{"compound": "BaCuScSe3", "space_group": "Cmcm", "method": "HSEsol", "calculated E_g (direct) [eV]": 1.69, "crystal density [g/cm³]": 5.73, "energy relative to the most stable decomposition products [meV per atom]": -49}
{"compound": "Mn3O5", "space_group": "C2/c, no. 15", "method": "r2SCAN+U+rVV10", "formation energy [eV/atom]": -1.91}
{"compound": "Nb3Sb2Te5", "space_group": "I-43m, no. 217", "method": "r²SCAN", "net magnetization [μB/atom]": 0.00}
{"compound": "Ti3V3Si2B", "space_group": "P-62m, no. 189", "method": "r²SCAN", "net magnetization [μB/atom]": 0.00}
{"compound": "Ba3PdS5", "space_group": "P63/mcm, no. 193", "method": "r2SCAN+rVV10", "V/N [A^3/atom]": 24.5}
{"compound": "EuCdBi2", "space_group": "I4/mmm, no. 139", "method": "r²SCAN", "V/N [A^3/atom]": 30.1}
{"compound": "Mn3(TeO3)4", "space_group": "P-1, no. 2", "method": "r2SCAN+U", "maximum local magnetic moment [μ_B]": 4.23, "saturation magnetization [T]": 0.00, "energy by which FM order is favored over the best competing order [meV per magnetic atom]": -6}
{"compound": "Rb7Fe2F11", "space_group": "C2/m", "method": "r2SCAN+U", "V/N [A^3/atom]": 19.3}
{"compound": "V(OH)3", "space_group": "Cc, no. 9", "method": "r2SCAN+U+rVV10", "maximum local magnetic moment [μ_B]": 1.56, "saturation magnetization [T]": 0.45, "energy by which FM order is favored over the best competing order [meV per magnetic atom]": 6}
{"compound": "LiBaBi", "space_group": "P63/mmc, no. 194", "method": "r2SCAN+rVV10", "crystal density [g/cm³]": 5.92, "energy relative to the most stable decomposition products [meV per atom]": -70, "cohesion energy [eV/atom]": 3.17}
{"compound": "SrPd3H", "space_group": "Pm-3m, no. 221", "method": "r²SCAN", "crystal density [g/cm³]": 8.95, "cohesion energy [eV/atom]": 3.69, "total density of states (TDOS) at E_F [per eV per atom]": 0.224}
{"compound": "Be3H4ClF", "space_group": "P1, no. 1", "method": "HSE06", "V/N [A^3/atom]": 11.9}
{"compound": "CsPb2I5", "space_group": "I4/mcm, no. 140", "method": "PBE", "crystal density [g/cm³]": 5.51, "cohesion energy [eV/atom]": 2.52}
{"compound": "RbTlSe2", "space_group": "R-3m, no. 166", "method": "r2SCAN+rVV10", "crystal density [g/cm³]": 6.20, "energy relative to the most stable decomposition products [meV per atom]": 111, "cohesion energy [eV/atom]": 2.85}
{"compound": "SiHIF2", "space_group": "P21, no. 4", "method": "r2SCAN+D4", "crystal density [g/cm³]": 3.03, "energy relative to the most stable decomposition products [meV per atom]": 30}
{"compound": "Na2Li2Si3O8", "space_group": "I-4, no. 82", "method": "r²SCAN", "net magnetization [μB/atom]": 0.00}
{"compound": "Sr3Fe2O5Cl2", "space_group": "I4/mmm, no. 139", "method": "PBE", "maximum local magnetic moment [μ_B]": 3.29, "saturation magnetization [T]": 0.00, "energy by which FM order is favored over the best competing order [meV per magnetic atom]": -295, "observed": "ordered moment 4.4 μB (for Fe, at a low temperature, by neutron diffraction, on a powder)"}
{"compound": "Li2AgBi", "space_group": "F-43m, no. 216", "method": "PBE", "V/N [A^3/atom]": 20.0, "observed": "volume 19.10 Å³/atom (diffraction)"}
{"compound": "Ra4Cu3TeO12", "space_group": "R-3m, no. 166", "method": "r²SCAN", "V/N [A^3/atom]": 14.2}
{"compound": "Cs2NaVO4", "space_group": "P21/m", "method": "r2SCAN+rVV10", "crystal density [g/cm³]": 4.44, "cohesion energy [eV/atom]": 4.81}
{"compound": "cesium platinide", "space_group": "P63/mmc, no. 194", "system": "non-spin-polarized", "method": "PBE", "calculated energy gap [eV]": 1.71}
{"compound": "Mg2Ru5Sn3", "space_group": "C2/m, no. 12", "method": "r²SCAN", "formation energy [eV/atom]": -0.14}
{"compound": "Rb2W3Mo3S6", "space_group": "P-6, no. 174", "method": "r²SCAN", "net magnetization [μB/atom]": 0.00}
{"compound": "MgRh6P4", "space_group": "P-6m2, no. 187", "method": "r²SCAN", "formation energy [eV/atom]": -0.81}